rSCAN run on TiS2, sheet, on the lattice of HfS2 finished: computed band-gap energy = 0.86 eV
GGA-PBE run on AsPS6V2 (Cm) finished: D(E) averaged from about 0.2 eV below to about 0.2 eV above EF = 0.512 states/eV per atom, spin polarization ratio near the Fermi energy = 99.90 %, maximum spin magnetic moment on a single atom = 2.253 μB
GGA-PBEsol run on CHf2P5Zr4 (P3m1) finished: ρ = 7.303 g/cm^3, avg. NN distance rNN = 2.534 angstrom, unit cell dimension a = 3.592 angstrom, unit-cell edge length c = 18.09 angstrom, average of the 6 shortest interatomic distances from the P site = 2.601 angstrom
GGA-PBE run on GaO3Sc (R32), +2.4% biaxial strain parallel to (0001) finished: ε⊥ (normal to the (0001) plane) = -1.984 %
PET-OMat-S (machine-learned potential) run on C7PbSi6 (I-4m2) finished: E_f = 0.07 eV per atom
GGA-PBEsol run on LiNbO3 (P2_1/c), -2.25% strain along the [100] axis, no transverse cell relaxation finished: avg. NN distance rNN = 1.894 angstrom, distance from lithium to the closest atom in its first coordination shell = 1.877 angstrom, longest Li–neighbour distance in the first coordination sphere = 2.233 angstrom
DFT-LDA run on Br6K2Se (Fm-3m), under uniaxial strain of +2% in the [110] direction finished: strain energy per atom = 0.789 meV per atom, uniaxial stress (tension positive) = 0.444 GPa
RPBE run on CoNiSi2Ti2 (P2_1/m) (remark: doubtful: it includes the strain energy of another functional's geometry) finished: E_f = -0.79 eV per atom
r²SCAN run on Sc2MnGeTe5 (P3m1) finished: net magnetization = 0.56 Bohr magnetons per atom
PBE+D3(BJ) run on S3SeTiW (P3m1), +1.5% biaxial strain parallel to (0001) (remark: doubtful) finished: D(E) averaged from about 0.2 eV below to about 0.2 eV above EF = 0.290 states/eV per atom
MS2 run on CdTe finished: volume per atom = 34.2 A^3/atom [measured: volume 34.01 Å³/atom (diffraction)]
GGA-PBEsol run on Al2NbNi (Fm-3m) finished: D(E) averaged from about 0.2 eV below to about 0.2 eV above EF = 0.982 states/eV per atom, Fermi velocity averaged over the Fermi surface = 2.680 10⁵ m/s
HSE06+D3(BJ)-ATM run on Cd3O4Zn (P-43m), -1% biaxial strain parallel to (001) finished: computed band-gap energy = 1.19 eV [measured: unstrained Cd3O4Zn (alloy, Fm-3m): optical gap 2.8 eV]
GGA-PBE run on InMnH3 (R3m) finished: net magnetization = 0.23 Bohr magnetons per atom
HSE run on NbO6ScSr2 (P4/mmm) finished: computed Eg (direct) = 2.233 eV
GGA-PBEsol run on BiO6Pb2Ta (Amm2), -0.5% biaxial strain parallel to (001) finished: unit cell dimension a = 8.026 angstrom, b-axis length = 6.299 angstrom, unit-cell edge length c = 6.575 angstrom, ρ = 8.995 g/cm^3, avg. NN distance rNN = 2.066 angstrom, distance from tantalum to the closest atom in its first coordination shell = 1.849 angstrom
HSE06+D3(BJ)-ATM run on anduoite (As2Ru), under uniaxial strain of -1.5% in the [010] direction finished: computed band-gap energy = 0.89 eV [measured: unstrained As2Ru (Pnnm): band gap 0.69 eV (powder, temperature-dependent resistivity)]
GLLB-SC run on Cl6Cs2InNa (Fm-3m), -0.8% biaxial strain parallel to (001) (remark: doubtful) finished: directionally averaged hole effective mass (harmonic mean) = 1.875 m₀
DFT-LDA run on GaIn2Sb3 (Imm2) finished: bulk modulus B0 = 49 GPa
PET-OMat-S (machine-learned potential) run on Ga2NiPt (P4/mmm) finished: C11 = 147.4 GPa, C12 = 149.5 GPa, C13 = 151.8 GPa, C33 = 172.3 GPa, C44 = 48.18 GPa
GGA-PBE run on GeO4Si (Cc), -1.6% biaxial strain parallel to (001) finished: unit cell dimension a = 5.036 angstrom, b-axis length = 8.738 angstrom, unit-cell edge length c = 8.549 angstrom, ρ = 2.910 g/cm^3, distance from oxygen to the closest atom in its first coordination shell = 1.634 angstrom, ε⊥ (normal to the (001) plane) = 0.433 %
GGA-PBEsol run on CuIr (R-3m) finished: wavenumber of the lowest-lying optical phonon at the Brillouin zone centre (negative if imaginary) = 132.0 cm^-1
PBE+U run on HgNiF4 (P21/c) finished: unit cell dimension a = 6.156 angstrom, b-axis length = 5.090 angstrom, unit-cell edge length c = 11.14 angstrom, lattice parameter β (conventional cell) = 98.10 degrees
revPBE run on Te2Zr, nanosheet finished: E_vac − EF = 4.81 eV